Simulation summary

When Zn$_2$AsI (R3m, No. 160) is calculated with DFT-PBEsol, the G$_{VRH}$ is 13.10 GPa, the isotropic Young's modulus in the Voigt–Reuss–Hill (VRH) scheme is 34.37 GPa, the elastic tensor component C$_{11}$ is 88.53 GPa, the elastic tensor component C$_{12}$ is 36.82 GPa and the elastic tensor component C$_{13}$ is 9.39 GPa.

When SnTiBa$_2$O$_6$ (P4/mmm, No. 123) (+1% uniaxial deformation along [100]) is calculated with rigid-ion Morse (force field), the E$_{strained}$ − E$_{unstrained}$ is 1.009 meV atom⁻¹ and the uniaxial stress σ (positive in tension) is 2.387 GPa.

We ran rev-vdW-DF2 on ordered TiTa$_{0.5}$Nb$_{0.5}$Ru$_2$ (P4/mmm, No. 123) (remark: doubtful) and found that its density of states within about 0.2 eV of the Fermi energy is 0.867 states/eV per atom.

We ran PET-OMAD-S (machine-learned potential) on anatase TiO2 (I41/amd) (+1% uniaxial strain along [001]) (remark: without LO-TO splitting) and found that its highest optical phonon frequency at Γ is 618 cm⁻¹. Experiment gives unstrained TiO2 (anatase, I41/amd) a highest zone-centre phonon of 639 cm⁻¹ (powder, Raman).

When Hf2Mo2S3Te5 (Pm) is calculated with r2SCAN+D3(BJ), the E$_{form}$ is -0.74 eV/atom.

When PtLi3Sn4 (P2/m) is calculated with DFT-PBEsol, the E$_{form}$ is -0.28 eV/atom.

We ran DFT-PBE on TaB (tantalum monoboride) (Fm-3m, No. 225) (in the TaC lattice) (remark: without LO-TO splitting) and found that its highest optical phonon frequency at Γ is 655 cm⁻¹.

When Cs2Pt (P63/mmc) is calculated with DFT (LDA), the volume per atom is 31.4 A^3/atom.

We ran hybrid DFT (HSE06) on ordered In$_{0.25}$Ga$_{0.25}$Al$_{0.5}$N (P-42m, No. 111) and found that its theoretical lowest direct bandgap is 2.968 eV.

We ran DFT (LDA) on GeO$_2$ (germanium dioxide) (Cc, No. 9) (biaxially strained by +1.5% in the (001) plane, cell otherwise fixed) and found that its m$_e$* is 0.53 m0.

We ran DFT-PBEsol on alpha-chromia (+0.75% uniaxial deformation along [11-20]) and found that its average transverse strain is -0.236 %.

We ran SCAN on WCdMg$_2$Te$_6$ (Pmmn, No. 59) and found that its density of states within about 0.4 eV of the Fermi energy is 0.483 states/eV per atom.

We ran DFT (r2SCAN) on YNbO4 (P-4m2) (at 10 GPa) (remark: doubtful) and found that its m$_e$* is 0.67 m0.

We ran DFT (r2SCAN) on NiRhMnSi (F-43m, No. 216) and found that its net magnetization is 1.21 μ_B/atom.

When δ-tungsten mononitride (at a pressure of 8 GPa) is calculated with DFT-PBEsol, the wavenumber of the lowest-lying optical phonon at the Brillouin zone centre (negative if imaginary) is 490.7 cm⁻¹.

When PbCs$_2$Se$_3$ (C2/m, No. 12) is calculated with DFT-PBEsol (remark: doubtful), the direction-averaged hole mass m$_h$ (harmonic mean) is 0.451 m0.

When Hg4SSe3 (P3m1) (+1.2% biaxial strain in the (0001) plane) is calculated with AM05, the E$_{strained}$ − E$_{unstrained}$ is 2.943 meV atom⁻¹ and the avg. in-plane stress (+ = tension) is 1.264 GPa.

We ran rev-vdW-DF2 on ZrSi$_3$C$_4$ (Pmm2, No. 25) (in the GeSi$_3$C$_4$ lattice) and found that its density of states within about 0.2 eV of the Fermi energy is 0.165 states/eV per atom.

We ran DFT-PBEsol on Zr$_2$PbBaO$_6$ (P4/mmm, No. 123) (-4.5% uniaxial deformation along [110]) and found that its m$_e$* is 0.45 m0.

We ran DFT-PBEsol on NbHf$_2$ZrN$_4$ (Cmmm, No. 65) (+2.4% [010] uniaxial strain, lateral dimensions fixed) and found that its density of states within about 0.2 eV of the Fermi energy is 0.370 states/eV per atom, its E$_{strained}$ − E$_{unstrained}$ is 11.35 meV atom⁻¹ and its uniaxial stress σ (positive in tension) is 13.41 GPa.

We ran DFT (r2SCAN) on karrooite (magnesium dititanate) (Cmcm, No. 63) and found that its volume per atom is 11.4 A^3/atom. In the lab, it shows a volume of 11.37 Å³/atom (diffraction).

When SnGeSe2 (Cmc21) is calculated with HSE06@PBE, the theoretical lowest direct bandgap is 0.377 eV.

When RhRu$_9$ (P-6m2, No. 187) ((0001)-plane biaxial strain: -3%) is calculated with GFN1-xTB (tight binding), the volume per atom is 13.5 A^3/atom.

When Fe$_2$Y (P6$_3$/mmc, No. 194) ((0001)-plane biaxial strain: +2.25%) is calculated with DFT-PBEsol, the volume per atom is 15.6 A^3/atom.